compound; symmetry; theory; remark; result; expt.
C15 HoPt₂; -; r2SCAN+D3; -; a 7.578 Å; a = 7.586 Å (diffraction)
zincblende copper(I) iodide; -; r2SCAN+rVV10, at 300 K with vibrations; -; volume 27.1 Å3/atom; volume 27.74 Å³/atom (diffraction)
β-potassium hexafluoroaluminate; I4/m; HSE06+D3; -; calculated minimum direct band gap 9.03 eV; -
A15 niobium-tin; -; LAK; -; a 5.384 Å; a = 5.289 Å
demicheleite-(Br) (bismuth sulfobromide); -; HSE06, corrected for spin-orbit coupling; -; calculated bandgap 1.89 eV; band gap 1.88 eV (SbSI type)
rocksalt ytterbium monoselenide; Fm-3m; vdW-DF2; -; "elastic stiffness coefficient c33 109 GPa; elastic stiffness coefficient c44 26.5 GPa; elastic stiffness coefficient c66 26.5 GPa"; -
silver orthoperiodate; R-3c; RPBE; -; calculated bandgap 0.15 eV; band gap 1.4 eV (optical)
germanium-I; -; revPBE+D3; -; "polycrystalline shear modulus G 49.0 GPa; aggregate Young's modulus 117 GPa; aggregate Poisson's ratio 0.197; elastic stiffness coefficient c11 111 GPa; elastic stiffness coefficient c12 41.2 GPa; elastic stiffness coefficient c13 41.2 GPa"; shear modulus 54.8 GPa, Young's modulus 133 GPa (single crystal, 298 K, whisker, along its axis), Poisson's ratio 0.28, C11 128.5 GPa, C12 48.3 GPa (single crystal, 298 K)
tetragonal silver gallium sulfide; -; HSE06+D3; -; Debye temperature T_D 250 K; Debye temperature 255 K (T -> 0 K)
NaH3Se2O6; P21/c; MS2; -; volume 12.2 Å3/atom; -
molybdenum pentafluoride; C2/m; HSEsol; it relaxed far from the starting structure; "a 10.135 Å; cell parameter along the b axis 14.460 Å; lattice constant c 6.030 Å; lattice parameter β 88.79 degrees"; a = 9.472, b = 14.12, c = 5.086 Å (single crystal, 100 K, single-crystal XRD, on the paper's own axes)
Hg₃AsS₄Cl; P6₃mc; r2SCAN0; -; "a 7.468 Å; lattice constant c 9.304 Å"; a = 7.451, c = 9.003 Å (hexagonal)